Simulation summary

compound & space group & system & theory & remark & result & expt. \\
\hline
AlB$_{4}$N$_{5}$ & I$\bar{4}$, no. 82 & -3% uniaxial strain along [001] & HSE06 & - & calculated lowest direct band-gap energy E$_{dir}$ 6.460 eV; orientationally averaged effective hole mass (harmonic average) 0.578 m0; strain energy per atom 10.40 meV atom⁻¹; applied uniaxial stress (σ > 0 for tension) -16.23 GPa & - \\
LiYTi$_{2}$O$_{6}$ & R3, no. 146 & +0.5% uniaxial strain along [11-20] & PBEsol & - & calculated lowest direct band-gap energy E$_{dir}$ 3.187 eV & - \\
ZrS2 & R-3m & - & HLE17 & - & calculated lowest direct band-gap energy E$_{dir}$ 1.697 eV & - \\
C$_{8}$H$_{8}$O$_{2}$Te$_{2}$ & P$\bar{1}$, no. 2 & -1% biaxial strain in the (001) plane & LDA & - & calculated lowest direct band-gap energy E$_{dir}$ 0.764 eV & - \\
Cs$_{2}$SnCl$_{3}$Br & I4mm, no. 107 & - & DD-PBE0 & doubtful: differences from other cells or methods may come from unequal k-meshes, smearings or other settings & calculated lowest direct band-gap energy E$_{dir}$ 3.006 eV & - \\
C$_{8}$O$_{4}$Se$_{2}$ & Pnnm, no. 58 & at 0.5 GPa & HSE06+D3 & - & calculated lowest direct band-gap energy E$_{dir}$ 2.149 eV & - \\
Cd4ZnO5 & R3m & - & r²SCAN & doubtful: the gap is so narrow that the bands may be crossed or inverted & calculated lowest direct band-gap energy E$_{dir}$ 0.111 eV & Cd0.8Zn0.2O (alloy, Fm-3m): optical gap = 2.52 eV (film, Optical gap) \\
CaCdNb$_{4}$O$_{12}$ & C2/m, no. 12 & -0.5% uniaxial strain along [010] & HSE06 & - & calculated lowest direct band-gap energy E$_{dir}$ 4.912 eV; strain energy per atom 0.216 meV atom⁻¹; applied uniaxial stress (σ > 0 for tension) -0.949 GPa & - \\
wurtzite ZnTe & - & +1% uniaxial strain along [11-20] & HSE06 & - & calculated lowest direct band-gap energy E$_{dir}$ 2.136 eV; orientationally averaged effective hole mass (harmonic average) 0.316 m0; strain energy per atom 0.213 meV atom⁻¹; applied uniaxial stress (σ > 0 for tension) 0.636 GPa & ZnTe (P63mc): band gap = 2.3 eV (nanostructure, micro-photoluminescence of single nanowires at room temperature); unstrained ZnTe (F-43m): hole mass = 0.68 m_e \\
Fr$_{2}$NaLiSe$_{2}$ & P$\bar{4}$m2, no. 115 & +1.5% uniaxial strain along [100] & HSE06 & - & calculated lowest direct band-gap energy E$_{dir}$ 2.738 eV; median of the energy distribution of optical transitions 6.453 eV; strain energy per atom 0.368 meV atom⁻¹; applied uniaxial stress (σ > 0 for tension) 0.321 GPa & - \\
C$_{14}$H$_{12}$Ag$_{2}$F$_{6}$N$_{4}$O$_{4}$ & P$\bar{1}$, no. 2 & - & HSE06+D3(BJ) & - & calculated lowest direct band-gap energy E$_{dir}$ 4.392 eV; orientationally averaged effective hole mass (harmonic average) 2.691 m0 & - \\
C2H4FNO & P-1 & - & LDA & - & calculated lowest direct band-gap energy E$_{dir}$ 4.691 eV & - \\
KRb3Li4Te4 & I4mm & (001) plane strained biaxially by -1.5%, remaining dimensions unchanged & N12 & - & calculated lowest direct band-gap energy E$_{dir}$ 2.220 eV & - \\
Li10Zn4O9 & P42/nmc & - & HSE06 & - & calculated lowest direct band-gap energy E$_{dir}$ 4.147 eV; orientationally averaged effective hole mass (harmonic average) 2.151 m0 & - \\
alpha-CF$_{4}$ & - & at 4 GPa & r2SCAN+rVV10 & - & calculated lowest direct band-gap energy E$_{dir}$ 10.91 eV & - \\
InScAl$_{2}$N$_{4}$ & I$\bar{4}$m2, no. 119 & on the lattice of YScAl2N4 & SCAN & - & calculated lowest direct band-gap energy E$_{dir}$ 2.098 eV & - \\